Sr2Rh4SnBi3 [P-4m2] by DFT (r2SCAN) → slope of ln(magnetic moment) vs. ln(volume) 3.29, bulk modulus (K) 88.5 GPa
TiCoSn [Pnma] by DFT (r2SCAN) → slope of ln(magnetic moment) vs. ln(volume) 1.48, bulk modulus (K) 106 GPa
SrMnGaP [P4/nmm] by r2SCAN+rVV10 → slope of ln(magnetic moment) vs. ln(volume) 0.56, bulk modulus (K) 50.8 GPa
CoPt7 [Fm-3m] by DFT (r2SCAN) → slope of ln(magnetic moment) vs. ln(volume) 1.26, bulk modulus (K) 257 GPa
Fe5Pt4Au [P4/mmm] by DFT (r2SCAN) → slope of ln(magnetic moment) vs. ln(volume) 0.41, bulk modulus (K) 202 GPa
YCo$_4$Ga$_8$ [I4/mmm] by DFT (r2SCAN) → slope of ln(magnetic moment) vs. ln(volume) 2.91, bulk modulus (K) 121 GPa
Eu2CdAs2 [Cmc21] by r2SCAN+rVV10 → slope of ln(magnetic moment) vs. ln(volume) -0.01, bulk modulus (K) 43.7 GPa
YFe$_4$Si$_2$ [Pnnm] by DFT (r2SCAN) → slope of ln(magnetic moment) vs. ln(volume) 0.85, bulk modulus (K) 133 GPa
V$_{12}$Si$_3$P [Pmmm] by DFT (r2SCAN) → slope of ln(magnetic moment) vs. ln(volume) -0.98, bulk modulus (K) 209 GPa
FePdGa$_2$ [P4/mmm] by DFT (r2SCAN) → slope of ln(magnetic moment) vs. ln(volume) 2.14, bulk modulus (K) 139 GPa
Y$_3$AuZn [Cmcm] by DFT (r2SCAN) → slope of ln(magnetic moment) vs. ln(volume) -0.76, bulk modulus (K) 65.6 GPa
Ni5SiS2 [I4/mmm] by r2SCAN+rVV10 → slope of ln(magnetic moment) vs. ln(volume) 2.05, bulk modulus (K) 59.2 GPa
C40 vanadium disilicide [P6$_2$22] by DFT (r2SCAN) → slope of ln(magnetic moment) vs. ln(volume) 6.20, bulk modulus (K) 187 GPa [measured: bulk modulus = 167.2 GPa (single crystal, Hill average of measured single-crystal elastic constants)]
Ca2Ni3RhSn4 [P-4m2] by DFT (r2SCAN) → slope of ln(magnetic moment) vs. ln(volume) 6.52, bulk modulus (K) 89.0 GPa
ThMn$_2$Si$_2$ [I4/mmm] by DFT (r2SCAN) → slope of ln(magnetic moment) vs. ln(volume) 0.91, bulk modulus (K) 105 GPa
MoIr$_2$Al$_8$ [Immm] by DFT (r2SCAN) → slope of ln(magnetic moment) vs. ln(volume) 0.69, bulk modulus (K) 159 GPa
FeNi6Rh [P-6m2] by DFT (r2SCAN) → slope of ln(magnetic moment) vs. ln(volume) 0.77, bulk modulus (K) 213 GPa
LiNbO3-type LiReO$_3$ by DFT (r2SCAN) → slope of ln(magnetic moment) vs. ln(volume) 0.71, bulk modulus (K) 155 GPa
Sc$_3$MnPd$_{12}$ [P4/mmm] by DFT (r2SCAN) → slope of ln(magnetic moment) vs. ln(volume) 0.30, bulk modulus (K) 159 GPa
ordered YGa$_{0.75}$Al$_{0.25}$ [Pmm2] by DFT (r2SCAN) → slope of ln(magnetic moment) vs. ln(volume) -0.23, bulk modulus (K) 70.0 GPa
BaNiTiS$_3$ [Cmcm] by DFT (r2SCAN) → slope of ln(magnetic moment) vs. ln(volume) 11.5, bulk modulus (K) 76.2 GPa
nickel tantalate [Pbcn] by r2SCAN+U → slope of ln(magnetic moment) vs. ln(volume) -0.03, bulk modulus (K) 172 GPa
FeGa$_4$Al [I4/mcm] by DFT (r2SCAN) → slope of ln(magnetic moment) vs. ln(volume) 1.71, bulk modulus (K) 87.7 GPa
FeNi$_2$ [C2/m] by DFT (r2SCAN) → slope of ln(magnetic moment) vs. ln(volume) 0.51, bulk modulus (K) 200 GPa
Ti4CoRh3 [P4/mmm] by DFT (r2SCAN) → slope of ln(magnetic moment) vs. ln(volume) 2.93, bulk modulus (K) 193 GPa
Y$_4$Mg$_3$Ga [P4/mmm] by DFT (r2SCAN) → slope of ln(magnetic moment) vs. ln(volume) -0.84, bulk modulus (K) 49.1 GPa
Li4TaO5 [I4/m] by DFT (r2SCAN) → slope of ln(magnetic moment) vs. ln(volume) 0.20, bulk modulus (K) 84.1 GPa
Ba$_5$AuP [P2$_1$/m] by r2SCAN+rVV10 → slope of ln(magnetic moment) vs. ln(volume) -0.35, bulk modulus (K) 13.2 GPa
Ti$_5$CuSb$_2$ [I4/mcm] by DFT (r2SCAN) → slope of ln(magnetic moment) vs. ln(volume) 6.73, bulk modulus (K) 121 GPa
Fe2P2O7 [P-1] by r2SCAN+U → slope of ln(magnetic moment) vs. ln(volume) 0.04, bulk modulus (K) 93.8 GPa
MnPtO$_4$ [Cmmm] by r2SCAN+U → slope of ln(magnetic moment) vs. ln(volume) 1.11, bulk modulus (K) 231 GPa
Y$_3$NiRh$_2$ [P$\bar{3}$m1] by DFT (r2SCAN) → slope of ln(magnetic moment) vs. ln(volume) 20.7, bulk modulus (K) 103 GPa